First-principles data

Compound; Space group; Case; Method; Remark; Result; experiment
Si-wadeite (K2Si4O9); -; -; DFT-PBEsol; -; "lattice constant a 6.614 Å; lattice constant c 9.567 Å"; a = 6.612, c = 9.51 Å (high-pressure phase K2SiSi3O9)
ZnIn2Te4; I-4; -; rev-vdW-DF2; -; formation energy -0.33 eV per atom; -
YAg2; I4/mmm; -; r2SCAN+rVV10; -; "lattice constant a 3.691 Å; lattice constant c 9.193 Å"; a = 3.701, c = 9.201 Å (MoSi2 type)
rock-salt EuS; Fm-3m; -; vdW-DF3-opt2; -; spin moment of Eu 6.68 μB; -
EuZn2P2; P-3m1; -; vdW-DF-cx; -; net magnetic moment 1.40 μB per atom; saturation moment per atom = 1.4 μB (trigonal anti-La2O3 (CaAl2Si2) type, single crystal, in a saturating field, magnetisation versus field)
cubic spinel ZnGa2O4; -; -; B3LYP; without LO-TO splitting; highest zone-center phonon frequency 698 cm⁻¹; highest zone-centre phonon = 714 cm⁻¹ (Raman)
half-Heusler TiPtSn; -; -; DFT-r2SCAN; -; formation energy -0.94 eV per atom; -
corundum-type Mg4Ta2O9; P-3c1; -; r2SCAN, harmonic; without LO-TO splitting; highest zone-center phonon frequency 818 cm⁻¹; highest zone-centre phonon = 823 cm⁻¹ (powder, 84 K, Raman scattering)
orthorhombic PbCl2; -; on the r2SCAN+rVV10 structure; G0W0@r2SCAN; -; theoretical least direct gap 5.78 eV; band gap = 4.86 eV (probably a direct gap, at an unstated temperature, from optical spectra, on microcrystals embedded in NaCl)
Ba2B6O9(OH)4; P21; -; optB88-vdW; -; theoretical band gap 5.46 eV; -
YbAgGe; P-62m; -; SCAN; -; bulk modulus 81 GPa; -
1T-VSe2; P-3m1; -; PBE+D3; the same as without the splitting, since it is a metal in PBE+D3; highest phonon at Γ with LO-TO splitting 355 cm⁻¹; -
rock-salt CaSe; -; -; BEEF-vdW; -; bulk modulus 45 GPa; bulk modulus = 51 GPa (equation of state)
cubic SiP2O7; Pa-3; -; HSE06+D3; -; theoretical band gap 8.11 eV; -
Ta4AlC3; P63/mmc; -; BEEF-vdW; -; bulk modulus 240 GPa; bulk modulus = 260 GPa
Ni3Sn-type LaAl3; P63/mmc; -; vdW-DF3-opt2; -; volume 22.1 Å³ per atom; -
neodymium orthoferrite (NdFeO3); -; -; B3LYP; 4f moments left out; spin moment of Fe 3.92 μB; ordered moment = 4.57 μB (orthorhombic perovskite, powder, for Fe, neutron diffraction)
GdFeO3; Pnma; -; PBEsol+U, on the crystal relaxed again in that, with a U of 3.5 eV on Fe; -; highest phonon at Γ with LO-TO splitting 621 cm⁻¹; -
rock-salt SmTe; Fm-3m; 4f electrons in the valence; HSEsol; -; lattice constant a 6.548 Å; a = 6.594 Å (cubic)
bcc Na; -; -; BLYP; -; volume 37.2 Å³ per atom; volume = 39.49 Å³/atom (293 K, diffraction)
Fe2GeO4; Fd-3m; -; r2SCAN+U; in its own antiferromagnetic order; net magnetic moment 0.00 μB per atom; -
PtCu3; Pm-3m; -; AM05; -; formation energy -0.13 eV per atom; formation enthalpy = -43.2 kJ/mol, or -0.112 eV per atom
K2B4O7; P-1; -; BLYP; -; formation energy -2.49 eV per atom; K2B4O7 (phase not stated): formation enthalpy = -796.9 kcal/mol (polycrystal, 298 K, solution calorimetry)
Ru2MnGe; Fm-3m; -; LAK; -; lattice constant a 6.061 Å; a = 5.985 Å (L21, 298 K)